At the SCAN+rVV10 level, orthorhombic LiHfNO [No. 59] shows a calculated smallest direct gap of 2.278 eV.

According to DFT (PBEsol), L12 PtNi3 ((110)-plane biaxial strain: -1%) has a lowest optical phonon at the zone centre (negative if imaginary) of 160.8 cm⁻¹.

According to MVS, rhombohedral PbMgSeTe [No. 160] has a hole mass (harmonic mean over directions) of 0.327 m_e.

At the DFT (PBEsol) level, YAgSe2 [Pmm2] shows a shear modulus (Hill average) of 24.19 GPa, a Young's modulus (Hill average) of 63.56 GPa, a Poisson's ratio (Hill average) of 0.314, a longitudinal speed of sound in a polycrystal of 3.694 km/s, a transverse speed of sound in a polycrystal of 1.925 km/s and an elastic Debye temperature of 226.9 K.

According to N12-SX, cubic CsTaN2 [No. 227] (at the lattice parameters of CsVN2) has a calculated smallest direct gap of 4.084 eV.

At the DFT (r2SCAN) level, cubic NbIrSi [No. 216] shows a Poisson's ratio (Hill average) of 0.315, a longitudinal speed of sound in a polycrystal of 5.845 km/s, a transverse speed of sound in a polycrystal of 3.039 km/s and an elastic Debye temperature of 391.5 K.

At the DFT (r2SCAN) level, orthorhombic HgZnS2 [No. 33] ((001)-plane biaxial strain: +2%) (remark: without LO-TO splitting) shows a highest zone-center phonon of 316 cm-1.

According to r2SCANh, rhombohedral Mg3Ga2O6 [No. 160] ((0001)-plane biaxial strain: -0.8%) has a calculated band gap of 4.20 eV.

According to revTPSS, tetragonal Al5P4As [No. 119] (at 4 GPa) has a calculated band gap of 1.40 eV.

According to DFT (PBEsol), tetragonal CuRh3 [No. 139] has an elastic Debye temperature of 448.7 K.

At the hybrid DFT (HSE06) level, rhombohedral BeHg3TeS3 [No. 160] (-2.4% [1-100] uniaxial strain, lateral dimensions fixed) shows a calculated band gap of 1.22 eV.

At the BEEF-vdW level, rhombohedral Mg4Se3Te [No. 160] shows a lowest optical phonon at the zone centre (negative if imaginary) of 33.52 cm⁻¹.

According to vdW-DF-cx, hexagonal molybdenum dinitride (MoN2) [No. 187] (at 4 GPa) has a volume of 9.3 Å³/atom.

At the rev-vdW-DF2 level, monoclinic Fe2AuC [No. 12] shows a magnetic moment of 0.84 μB/atom.

At the DFT (r2SCAN) level, rhombohedral Ta2AlC [No. 160] (at the lattice parameters of V2AlC) shows a density of states within about 0.2 eV of the Fermi level of 0.225 states/eV per atom, a mean Fermi velocity of 7.354 10⁵ m/s, a Drude plasma energy (mean over directions) of 5.696 eV, a Drude plasma energy (in the basal plane) of 6.692 eV, a Drude plasma energy (along c) of 2.784 eV and a resistivity times mean free path, ρλ (mean over directions) of 13.04 10⁻¹⁶ Ω m².

At the DFT (PBEsol) level, orthorhombic W2Mo [No. 69] shows an electron-phonon coupling constant λ of 0.334 and an electrons' mean free path at 300 K of 14.92 nm.

At the TPSS level, TiMoSi [Ima2] shows a density of states within about 0.2 eV of the Fermi level of 0.685 states/eV per atom.

At the DFT (PBEsol) level, monoclinic In2GaAlAs4 [No. 8] (at the lattice parameters of In2GaAlSb4) (remark: without LO-TO splitting) shows a highest zone-center phonon of 260 cm-1.

At the optB88-vdW level, InAl2BSb4 [P3m1] (remark: doubtful: it includes the strain energy of another functional's geometry) shows a formation energy of 0.13 eV/atom.

At the BLYP level, gallium(III) antimonide (GaSb) (shear strain of +4.5% between the [110] and [001] directions) shows a lowest optical phonon at the zone centre (negative if imaginary) of 186.7 cm⁻¹.

At the HISS level, monoclinic In2PbGeI4Br2 [No. 8] shows a calculated band gap of 2.10 eV.

According to OFR2, TaV3CN [Cm] (remark: doubtful: the cells may differ in a second way, such as a distortion that only some of them made, so their differences needn't come from the stated change) has a density of states within about 0.2 eV of the Fermi level of 0.566 states/eV per atom.

According to PBEsol+DMFT, C54 titanium digermanide has a largest lasting moment of a d shell in the paramagnet of 0.079 μB, a largest instantaneous moment of a d shell of 1.638 μB and a mass enhancement of the quasiparticles of 1.116.

According to HSE12, Ag3Cd2BiO6 [C2/m] (-2% biaxial strain in the (010) plane) (remark: doubtful) has a calculated smallest direct gap of 1.392 eV.

At the DFT (r2SCAN) level, ErSeF [P4/nmm] shows a volume of 17.6 Å³/atom. When ErSeF (Pnma) is measured, the volume is 21.06 Å³/atom (diffraction).

At the r2SCAN+D3(BJ)-ATM level, Ge2Sn4SiC [Amm2] (+1.6% uniaxial strain along [100], other dimensions held) shows a density of states within about 0.2 eV of the Fermi level of 0.163 states/eV per atom, an energy relative to the unstrained cell of 1.996 meV/atom and a uniaxial stress, positive in tension of 1.649 GPa.

According to optB86b-vdW, Rh2NiAl3 [P4/mmm] has a density of states within about 0.4 eV of the Fermi level of 0.391 states/eV per atom.

According to DFT (PBEsol), cubic ScNi5 [No. 216] ((111)-plane biaxial strain: +1.6%) has a density of states within about 0.2 eV of the Fermi level of 1.481 states/eV per atom, an energy relative to the unstrained cell of 6.336 meV/atom and a mean in-plane stress, positive in tension of 5.062 GPa.

According to HISS, orthorhombic InSnSb2 [No. 65] (at the lattice parameters of AuSnSb2) (remark: without LO-TO splitting) has a highest zone-center phonon of 149 cm-1.

At the DFT (r2SCAN) level, tetragonal K4H3F [No. 139] (at 6 GPa) shows a volume of 17.2 Å³/atom.

According to MACE-MPA-0 (machine-learned potential), tetragonal HfRh2Ni [No. 123] has a lowest optical phonon at the zone centre (negative if imaginary) of 109.3 cm⁻¹.

At the hybrid DFT (HSE06) level, rhombohedral Rh2CoAl4 [No. 166] shows a calculated band gap of 0.00 eV.